Calculated properties

Task: estimate the rVV10 result for a Zr dopant on a Hf site (Zr_Hf) in hafnium trisulfide (space group P21/m, #11) (1 out of 12).
Answer: substitution energy -0.21 eV

Q: What does r2SCAN+rVV10 give for La2CoAg (010) (space group P21/m, #11) (t_film = 8.9 Å)?
A: The density of states within about 0.2 eV of the Fermi level is 0.795 states/eV per atom.

Task: estimate the DFT (PBEsol) result for ZrTiNb2N4 (11-20) (space group P3m1, #156) (t_film = 4.5 Å).
Answer: surface energy 2.75 J/m²

Q: What does DFT (PBEsol) give for MnFe5Al6 (space group Cmmm, #65) (remark: without LO-TO splitting)?
A: The top optical phonon is 392 cm⁻¹.

Task: estimate the MS-PBEl result for a Sb dopant on a S site (Sb_S) (site 3 of 3) in a sheet of Pt2S3Se (1 out of 18) (remark: doubtful).
Answer: work function 5.88 eV

Q: What does DFT-LDA give for HNiOCl (space group P63mc, #186)?
A: The net moment is 0.50 μB per atom.

Q: What does HSE06 hybrid DFT give for Cu substituting for Au in Pd2AuSe3 (space group P-3m1) (1 in 6)?
A: The density of states within about 0.4 eV of the Fermi level is 0.215 states/eV per atom.

Task: estimate the vdW-DF2 result for SrAu6Si (10-10) (space group R-3m, #166) (t_film = 7.7 Å) (remark: doubtful: it includes the strain energy of another functional's geometry).
Answer: surface energy 0.52 J/m²

Task: estimate the DFT (PBEsol) result for huanzalaite (magnesium tungsten oxide).
Answer: volume 11.0 Å³ per atom
Experiment gives MgWO4 (P2/c) a volume of 11.00 Å³/atom (diffraction).

Q: What does r2SCAN meta-GGA give for Ca2PtAl3 (space group R-3m)?
A: The density of states within about 0.4 eV of the Fermi level is 0.418 states/eV per atom.

Task: estimate the DFT (PBEsol) result for Pb5Se4Te (110) (space group I4/mmm, #139) (t_film = 12.4 Å).
Answer: surface energy 0.16 J/m²

Q: What does DFT (PBEsol) give for Nb on a lattice site (Nb_Cr) (14-fold site) in A15 chromium metal (1 out of 32)?
A: The density of states within about 0.4 eV of the Fermi level is 0.818 states/eV per atom.

Task: estimate the PET-OMAD-S (machine-learned potential) result for AuSnSb (space group Pbca).
Answer: energy of formation -0.14 eV per atom

Q: What does r2SCAN meta-GGA give for Nb3Ru4Ga (space group R-3m, #166)?
A: The density of states within about 0.4 eV of the Fermi level is 0.849 states/eV per atom.

Q: What does DFT-LDA give for a neutral Ga-on-Al antisite (Ga_Al) (next to 3 N and 1 P) in Ga5Al3N4P4 (space group R3m, #160) (48-atom simulation cell, with respect to the elemental phases) (remark: doubtful: it includes the strain energy of another functional's geometry)?
A: The defect formation energy is 1.13 eV.

Task: estimate the DFT (PBEsol) result for Ti3Cu2Ga (110) (space group P4/mmm, #123) (t_film = 5.9 Å).
Answer: surface energy 1.90 J/m²